Computed values

r²SCAN gives cubic PbGe in F-43m, #216 a total DOS at the Fermi energy of 0.140 states/eV per atom.
HSE06+D3(BJ) gives TaTiN2 in P-6m2 a theoretical bandgap energy of 0.00 eV.
GGA-PBEsol predicts that trigonal Zn3SSe2 in P3m1, #156 has an atomic volume of 21.2 Å3/atom.
GGA-PBEsol gives trigonal In6As5Sb in P3m1, #156 (remark: without LO-TO splitting) a highest phonon wavenumber at q = 0 (without LO–TO splitting) of 222 cm-1.
PBEsol0 gives cubic Cd3ZnS4 in P-43m, #215 (at 3 GPa) a theoretical E_g^dir of 2.980 eV.
GGA-PBE predicts that rhombohedral cuprous aluminate in R3m, #160 has an E_f of -1.65 eV/atom.
GGA-PBEsol predicts that trigonal InGaPAs in P3m1, #156 (+1% biaxial strain in the (11-20) plane, other dimensions held) (remark: doubtful: the gap is so narrow that the bands may be crossed or inverted) has a theoretical E_g^dir of 0.126 eV.
GGA-PBE predicts that CuMnAs in Pmm2 (-0.5% biaxial strain in the (001) plane) has a DOS near E_F (about ±0.2 eV) of 0.639 states/eV per atom, an electron spin polarization in an energy window around E_F of 10.70 % and a largest atomic spin magnetic moment of 3.090 μ_B. In the lab, CuMnAs (Pnma) shows an ordered moment of 4.3 μB (for Mn, give or take 0.2, at 6 K, by neutron diffraction, on a single crystal of Cu₀.₉₈Mn₀.₉₆As).
GGA-PBE gives rhombohedral Hf2ZrSnO8 in R3m, #160 an E_f of -2.86 eV/atom.
GGA-PBEsol predicts that hexagonal Ru3Co in P-6m2, #187 (remark: doubtful) has a magnetic moment per atom of 0.00 Bohr magnetons per atom.
r²SCAN gives CoNiAl2 in P4/mmm (at 4 GPa) an atomic volume of 11.3 Å3/atom.
r²SCAN gives rhombohedral BaHgO2 in R-3m, #166 a bulk modulus of 52 GPa.
PBE0@PBE gives a sheet of molybdenum(VI) oxide (+1.5% biaxial strain in its plane) a theoretical bandgap energy of 4.17 eV.
GGA-PBEsol predicts that CeFeCoGe2 in I-4m2 (+1% biaxial strain in the (001) plane) has a lattice parameter a of 4.038 Å, a unit-cell edge length c of 9.808 Å, a density ρ of 8.311 g/cm3, a mean nearest-neighbour (NN) spacing of 2.489 Å, a shortest Ce nearest-neighbour distance of 3.134 Å and a longest Ce–X distance (X = first-shell neighbor) of 3.176 Å.
GW (G₀W₀@PBE) gives rhombohedral Li2TaNbO6 in R3, #146 a theoretical E_g^dir of 5.082 eV.
r²SCAN gives BAs in F-43m (on the lattice of BP) a hole effective mass m_h* harmonically averaged over directions of 0.217 m_e.
SevenNet-0 (machine-learned potential) predicts that trigonal Ni2AgInBi in P3m1, #156 has an atomic volume of 18.8 Å3/atom.
GGA-PBEsol gives orthorhombic PdNiSi2 in Pmc21, #26 (+3% biaxial strain in the (100) plane) a DOS near E_F (about ±0.2 eV) of 0.299 states/eV per atom, a ΔE vs. the undeformed cell of 7.737 meV per atom and an average in-plane normal stress (+ tensile, − compressive) of 2.579 GPa.
MACE-MPA-0 (machine-learned potential) gives orthorhombic SnSiSe4 in Cmmm, #65 an E_f of -0.08 eV/atom.
MACE-MPA-0 (machine-learned potential) predicts that CuTaS3 in Pnma (+1.5% biaxial strain in the (001) plane) has an atomic volume of 21.0 Å3/atom. Measurements on unstrained CuTaS3 (Pnma) find a volume of 19.80 Å³/atom (diffraction).
SevenNet-l3i5 (machine-learned potential) gives tetragonal GeSi3 in P-4m2, #115 a bulk modulus of 86 GPa.
r²SCAN+rVV10 gives monoclinic AlTaCl8 in P2, #3 (remark: doubtful) an average electron effective mass of 4.28 m_e.
GGA-PBEsol predicts that monoclinic Co2Pd2GeSi3 in Pm, #6 has a Pd-site bond length averaged over the 10 nearest neighbours of 2.631 Å.
WC gives a sheet of bismuth(III) sulfide (-2% biaxial strain in its plane) an average electron effective mass of 0.15 m_e.
r²SCAN+D4 predicts that AsF5 in I4/m (-0.8% biaxial strain in the (001) plane) has an atomic volume of 12.4 Å3/atom. Measurements on unstrained AsF5 (P63/mmc) find a volume of 15.42 Å³/atom (diffraction).
PBE+D3 predicts that rock-salt barium telluride (-4.5% uniaxial strain along [111]) has a theoretical bandgap energy of 1.20 eV.
GGA-PBE predicts that Al4P3As in R3m (+1.5% shear strain between [0001] and [11-20]) has a lowest ω_opt(Γ) (< 0 if imaginary) of 69.39 cm-1, an average ε_∞ of 8.466 and a n_avg (long-wavelength limit, mean over directions) of 2.910.
GGA-PBE predicts that rhombohedral ScAlN2 in R-3m, #166 (+3.6% biaxial strain in the (10-10) plane) has an atomic volume of 10.5 Å3/atom.
PBE+D3(BJ) gives monoclinic Al8Se5S3 in Pm, #6 (+0.8% biaxial strain in the (001) plane) a lattice parameter a of 6.386 Å, a unit cell dimension b of 3.690 Å, a unit-cell edge length c of 16.13 Å, a density ρ of 3.089 g/cm3, a mean nearest-neighbour (NN) spacing of 2.383 Å and a shortest Al nearest-neighbour distance of 2.331 Å.
GW (G₀W₀@PBE) predicts that AlBNP in P3m1 (+2% biaxial strain in the (0001) plane, other dimensions held) has a theoretical bandgap energy of 2.13 eV.
GGA-PBE gives tetragonal PdPb2 in I4/mcm, #140 a DOS near E_F (about ±0.2 eV) of 0.489 states/eV per atom.
r²SCAN predicts that chalcopyrite magnesium germanium arsenide has a bulk modulus of 60 GPa.